Calculated properties

Within HSE06, the (100) surface plane of orthorhombic Ba3In2Ge2 (barium indium germanide) (space group #71) (11.2 Å film) is found to have a mean density of states in a window of roughly ±0.2 eV centred on E_F of 0.842 states/eV per atom.
Within HSE06, Sn substituting for In in Hf10In3Sb3 (space group P-62m) (1 in 6) is found to have a ΔE_sub of -0.52 eV.
Within PBEsol, a film, in (110) orientation, of Zr-Pd-In compound ZrPd2In (about 7 Å thick, with Al for the outermost In) is found to have a mean distance to the closest neighbouring atom of 2.729 Å, a thickness d from the bottommost to the topmost atom of 4.809 Å and a separation between a replacement atom and the closest atom in the rest of the thin film of 2.750 Å.
A neutral vacancy on the Cu sublattice (VCu) in monoclinic CuAu2Te4 (copper gold telluride) (space group #12) (28-atom cell) was studied in BEEF-vdW, where its mean density of states in a window of roughly ±0.4 eV centred on E_F equals 0.516 states/eV per atom.
Within r2SCAN+D4, the rhombohedral AsGa3InP3 (11-20) surface (space group #160) (9.9 Å film) is found to have an ionisation energy of 5.34 eV.
Within SCAN+rVV10, Sb substituting for Al in Co2AlSi2 (space group P-3m1) (1 in 6) is found to have a mean density of states in a window of roughly ±0.4 eV centred on E_F of 0.258 states/eV per atom.
Within optB88-vdW, a 2D sheet of rhombohedral HfPt2S6 (hafnium platinum sulfide) (space group #148) (1 layer) (remark: doubtful: it includes the strain energy of another functional's geometry) is found to have a ΔE_f of -0.80 eV/atom.
Within r2SCAN, Na substituting for Zr in Zr2VFe3 (space group R-3m) (1 in 8) (remark: doubtful) is found to have a mean density of states in a window of roughly ±0.4 eV centred on E_F of 0.737 states/eV per atom, an electron spin polarization in an energy window around E_F of 12.09 %, a total spin magnetic moment of the cell of 14.02 μ_B and a largest on-site spin moment of 2.468 μ_B.
Within B3LYP, tetragonal SrSe3 (strontium selenide) (space group #113) is found to have a theoretical energy band gap of 2.47 eV.
A neutral vacancy on the Al sublattice (VAl) (site 4 of 4) in monoclinic Al4Ga2N3P3 (space group #8) (48-atom cell) was studied in PBEsol (remark: doubtful), where its total spin magnetic moment of the cell equals 0.292 μ_B and its largest on-site spin moment equals 0.026 μ_B.
Experimentally, undoped AgAlO2 (Pna21) has a band gap of 2.83 eV. A substitutional Ge impurity at the Ag site (GeAg) in orthorhombic AgAlO2 (silver aluminum oxide) (space group #33) (1 in 8) was studied in r2SCAN, where its theoretical largest eigenvalue gap in the neighborhood of the Fermi level equals 1.742 eV and its theoretical energy separation between the highest filled and lowest empty states equals 0.000 eV.
Within HSE06, a substitutional Pb impurity at the Mg site (PbMg) (site 3 of 4) in monoclinic Mg-Pd-Sn compound Mg4Pd5Sn6 (space group #8) (1 in 12) is found to have a mean density of states in a window of roughly ±0.4 eV centred on E_F of 0.328 states/eV per atom.
Within LAK, monoclinic ZrSnPtSe6 (zirconium tin platinum selenide) (space group #8) is found to have a theoretical energy band gap of 1.08 eV.
trigonal As5Ga4In2P (space group #156) was studied in r2SCAN, where its ΔE_f equals -0.40 eV/atom.
Within PET-MAD-S 1.6 (machine-learned potential), a substitutional La impurity at the Ba site (LaBa) in orthorhombic Ba2Au4Ga3Sb (barium gold gallium antimonide) (space group #21) (1 in 6) is found to have a ΔE_sub of -0.19 eV.
Within HSE06, a neutral vacancy on the Ti sublattice (VTi) (site 2 of 2) in monoclinic Ti4Nb3N7 (titanium niobium nitride) (space group #12) (42-atom cell) is found to have a mean density of states in a window of roughly ±0.4 eV centred on E_F of 0.261 states/eV per atom.